Simulation summary

crystal; symmetry; case; method; result; experimental value
Ge3Si3N8; R-3m; -; SevenNet-0 (machine-learned potential); "stiffness matrix element C44 134.8 GPa; Poisson's ratio (Hill) 0.259; theoretical Vickers hardness (Hv, empirical model) 23.17 GPa; vL (polycrystal) 9.477 km/s; isotropic aggregate VS 5.408 km/s; ΘD (elastic) 848.9 K"; -
HfVNi6; P-6m2; -; MACE-MPA-0 (machine-learned potential); "stiffness matrix element C44 69.70 GPa; Poisson's ratio (Hill) 0.314; vL (polycrystal) 5.469 km/s; isotropic aggregate VS 2.850 km/s; ΘD (elastic) 413.9 K"; -
NbAs; I41md; -; optB88-vdW; "stiffness matrix element C44 73.98 GPa; Poisson's ratio (Hill) 0.284; vL (polycrystal) 6.011 km/s; isotropic aggregate VS 3.304 km/s; ΘD (elastic) 418.1 K"; Debye temperature 450 K (Weyl semimetal phase, single crystal, calorimetric, thermal relaxation calorimetry)
HfTaSi2; P4/mmm; -; PET-OMat-S (machine-learned potential); "stiffness matrix element C44 18.06 GPa; Poisson's ratio (Hill) 0.345; vL (polycrystal) 4.561 km/s; isotropic aggregate VS 2.218 km/s; ΘD (elastic) 283.0 K"; -
In2AlAs3; P3m1; -; SevenNet-l3i5+D3(BJ) (machine-learned potential); "stiffness matrix element C44 20.15 GPa; Poisson's ratio (Hill) 0.324; theoretical Vickers hardness (Hv, empirical model) 3.586 GPa; vL (polycrystal) 4.267 km/s; isotropic aggregate VS 2.179 km/s; ΘD (elastic) 243.4 K"; -
rocksalt mercuric selenide; -; -; DFT (LDA); "stiffness matrix element C44 21.55 GPa; Poisson's ratio (Hill) 0.359; vL (polycrystal) 3.309 km/s; isotropic aggregate VS 1.552 km/s; ΘD (elastic) 185.2 K"; HgSe (F-43m): Poisson's ratio 0.361 (isotropic average of measured elastic constants), Debye temperature 151 K (from elastic constants, 10 MHz pulse-echo elastic constants)
InGa5P6; R3; -; SevenNet-0 (machine-learned potential); "stiffness matrix element C44 27.61 GPa; Poisson's ratio (Hill) 0.316; theoretical Vickers hardness (Hv, empirical model) 4.596 GPa; vL (polycrystal) 5.224 km/s; isotropic aggregate VS 2.711 km/s; ΘD (elastic) 323.9 K"; -
barium aluminum niobate; P4/mmm; on the lattice of Ba2FeNbO6; PET-OMat-S (machine-learned potential); stiffness matrix element C44 104.3 GPa; -
Li2BiNbO6; R-3; -; MACE-MPA-0+D3(BJ) (machine-learned potential); "stiffness matrix element C44 81.47 GPa; Poisson's ratio (Hill) 0.269; vL (polycrystal) 6.096 km/s; isotropic aggregate VS 3.428 km/s; ΘD (elastic) 501.4 K"; -
Ge3Sn3N8; R3; -; PET-OMAD-S (machine-learned potential); "stiffness matrix element C44 50.01 GPa; Poisson's ratio (Hill) 0.321; theoretical Vickers hardness (Hv, empirical model) 7.833 GPa; vL (polycrystal) 5.627 km/s; isotropic aggregate VS 2.887 km/s; ΘD (elastic) 408.6 K"; -
NdMo6Te8; R-3; -; PET-OMat-S (machine-learned potential); stiffness matrix element C44 33.68 GPa; -
aluminium; -; -; DFT (r2SCAN); stiffness matrix element C44 49.50 GPa; C44 28 GPa (fcc)